First-principles data

According to HSE06 hybrid DFT, a neutral Sn vacancy in SnGeO4 (Cmmm) (24-atom cell) (remark: doubtful) has a calculated max. energy gap near E_F of 1.179 eV.

According to vdW-DF-C09, the (0001) surface plane of delta-Ni2Al3 (9.8 Å slab) (remark: doubtful: it includes the strain energy of another functional's geometry) has a surface energy σ of 2.07 J/m2.

According to DFT (PBEsol), stannite-type CuZn2GaS4 has an E_f of -0.71 eV/atom.

At the r2SCAN meta-GGA level, a neutral zinc vacancy defect in Mg2CdZn3O6 (No. 146) (vs. pure elements, 24 atoms/cell) (remark: doubtful: it includes the strain energy of another functional's geometry) shows a formation enthalpy of 6.18 eV.

At the PBEsol+U level, ordered Mg0.25Cd0.25Zn0.5O (No. 6) shows an effective mass of electrons of 0.17 m_0.

According to DFT-LDA, scheelite-type AgO4I has a volume per atom of 12.6 Å^3/atom. Experimentally, AgO4I (I41/a) has a volume of 14.51 Å³/atom (diffraction).

At the DFT-LDA level, nitrogen substituting for oxygen (next to 2 Cr and 1 Mn) in CrMnO4 (No. 11) (with 6.25% nitrogen) shows a total magnetization of the cell of 19 Bohr magnetons and a largest atomic spin magnetic moment of 2.704 Bohr magnetons.

According to rigid-ion Morse (force field), the (11-20) surface plane of ordered Mg0.5Zn0.5O (No. 156) (4.9 Å slab) has a surface energy σ of 1.27 J/m2.

According to r2SCAN meta-GGA, neutral hydrogen at an interstitial site in GeSi11 (No. 156) (48-atom simulation cell, Si-rich chemical potentials) (remark: doubtful: it includes the strain energy of another functional's geometry) has a formation enthalpy of 1.65 eV.

At the MACE-MPA-0+D3(BJ) (machine-learned potential) level, In4GaAs5 (Imm2) shows an E_f of -0.20 eV/atom.

According to PBE+D3(BJ), Au substituting for Mg (next to 6 Br) in Mg2Br3I (P3m1) (1 in 8) has an a-axis length of 3.909 angstrom, a mean dopant-site bond length (CN = 6) of 2.773 angstrom and a volume change per atom of 0.204 %.

According to r2SCAN+D3(BJ), a free-standing 2D crystal of BiSbSTe2 (No. 160) (3 monolayers) (remark: doubtful) has a conduction band minimum below the vacuum level of 4.30 eV.

At the HSE06@PBE level, a sheet of Ga2SeS (P3m1) (2 layers) shows an E_vac − E_VBM of 6.04 eV.

At the DFT-LDA level, CoFe (No. 221) shows a net magnetic moment μ of 2.18 μB per atom. In experiments on it, the saturation moment per atom is 2.4 μB (nearly complete atomic order).

At the DFT (PBE) level, a neutral silicon vacancy defect in stishovite (SiO2) (simulation box of 24 atoms) (remark: doubtful: the moment doesn't fit the electron count, so bands are partly filled on this k-mesh) shows a total magnetization of the cell of 3.52 Bohr magnetons and a largest atomic spin magnetic moment of 0.522 Bohr magnetons.

According to r2SCAN+rVV10, a neutral Cs vacancy (site 2 of 2) in Cs3P2Cl9 (P-3m1) (28-atom cell, from the pure elements) (remark: doubtful: it includes the strain energy of another functional's geometry) has a formation enthalpy of 4.96 eV.

At the DFT (PBEsol) level, tin substituting for titanium in RbKTiCl6 (No. 216) (1 in every 4 substituted) shows a substitution energy E_sub of 2.94 eV.

According to LAK, CaMgRb2F6 (No. 225) (remark: doubtful) has a direction-averaged hole mass m_h (harmonic mean) of 3.247 m_0.

According to DFT (PBE), the (100) surface plane of rutile TiO2 (No. 136) (7.0 Å slab) has a calculated minimum direct energy gap of 2.072 eV. Experimentally, bulk TiO2 (rutile, P42/mnm) has a smallest direct gap of 3.2 eV.

At the DFT (PBEsol) level, TiN (remark: doubtful: it includes the strain energy of another functional's geometry) shows an E_f of -1.90 eV/atom. Experiment gives it a formation enthalpy of -334 kJ/mol, or -1.73 eV/atom.

According to rev-vdW-DF2, a neutral Zr vacancy in HfZrSe2Te2 (Pm) (24-atom cell) has a near-Fermi-level density of states (DOS, window half-width ≈ 0.4 eV) of 0.371 states/eV per atom.

At the PET-OMat-S (machine-learned potential) level, the (11-20) surface of Al3NPAs (P3m1) (5.5 Å film) shows a surface energy σ of 0.54 J/m2.

At the DFT-LDA level, a neutral germanium vacancy defect in Mg2GeHfO6 (No. 146) (simulation box of 40 atoms) shows a total magnetization of the cell of 2.001 Bohr magnetons and a largest atomic spin magnetic moment of 0.475 Bohr magnetons.

At the PBE+D3(BJ) level, a neutral Se-on-Ta antisite in WTaS3Se (P3m1) (24-atom cell) shows an average nearest-neighbor outward relaxation at the defect site of 0.104 angstrom and a displacement d_max of the most displaced host atom of 0.126 angstrom.

According to DFT (PBEsol), Co3CuAg2Sn2 (Pmm2) (remark: doubtful: the cell and its end members may not have kept one structure) has a mixing energy relative to Co3Cu3Sn2 and Co3Ag3Sn2 in the Pmm2 structure of 26.75 meV atom⁻¹.

According to r2SCAN meta-GGA, the (010) surface plane of NbMo2 (No. 69) (6.8 Å slab) has a vacuum work function of 4.70 eV.

At the SevenNet-0 (machine-learned potential) level, the (0001) surface plane of Nb2Mn (No. 164) (8.5 Å slab) shows a surface energy σ of 2.20 J/m2.

At the HSE06 hybrid DFT level, the (11-20) surface of InGaAlAs3 (P3m1) (6.3 Å film) shows a calculated band gap E_g of 1.03 eV.

According to DFT (PBE), a neutral aluminum-on-gallium antisite defect (site 1 of 3) in ordered Ga0.5Al0.5N (No. 156) (simulation box of 48 atoms) has an average nearest-neighbor outward relaxation at the defect site of -0.051 angstrom and a displacement d_max of the most displaced host atom of 0.062 angstrom.

At the HSE06 hybrid DFT level, a neutral Te interstitial in Zn2SeTe (P3m1) (36-atom cell) shows a calculated max. energy gap near E_F of 1.224 eV and a calculated HOMO-LUMO energy gap ΔE_HL of 1.224 eV. As measured, undoped ZnSe0.5Te0.5 (alloy, F-43m) has a band gap of 2.12 eV.

At the DFT (PBE) level, ordered Ga0.75Al0.25N (No. 12) shows a bulk modulus B of 221 GPa.

At the r2SCAN meta-GGA level, the (010) surface plane of marcasite-type RuAs2 (No. 58) (6.2 Å slab) shows an E_vac − E_VBM of 5.07 eV.